Calculated properties

Within HSE06 hybrid DFT, SrTa2As2O11 [Cm] is found to have a theoretical energy band gap of 4.6 eV.

Within MS-B86bl, Al5Rh4Ti [P4/mmm] (ε_biax = -0.75% in the (001) plane) is found to have an electronic density of states near the Fermi level (within about 0.2 eV) of 0.326 states/eV per atom, a strain energy of 1.386 meV/atom and an average of the two in-plane principal stresses (tension taken as positive) of -1.947 GPa.

Within rVV10, Zn2Fe5Cr [I4/mmm] (remark: doubtful) is found to have a V/N of 12 Å3/atom.

Sc4C2SbAs [P-6m2] (-1% biaxial strain in the (11-20) plane) was studied in r2SCAN meta-GGA, where its electronic density of states near the Fermi level (within about 0.2 eV) equals 0.249 states/eV per atom, its strain energy equals 1.684 meV/atom and its average of the two in-plane principal stresses (tension taken as positive) equals -1.805 GPa.

TeAsI [P21/m] (ε_biax = -1.2% in the (100) plane) was studied in rev-vdW-DF2, where its electron effective mass m* equals 0.20 m0.

Within HISS, CuIr2Zr2 [C2/c] (remark: doubtful: it relaxed to a cell whose proportions differ from the given one's by over 8%) is found to have a V/N of 17 Å3/atom.

In experiments on LaMnSi (P4/nmm), the ordered moment is 3.27 μB (powder, for Mn, 1.4 K, neutron diffraction). Within BLYP, LaMnSi [P4/nmm] is found to have an electronic density of states near the Fermi level (within about 0.2 eV) of 0.808 states/eV per atom, a spin polarization around the Fermi energy of -65.84 % and a maximum local spin moment of 1.756 μ_B.

Heusler SnCo2Hf was studied in DFT (PBEsol), where its formation energy per atom equals -0.4 eV/atom.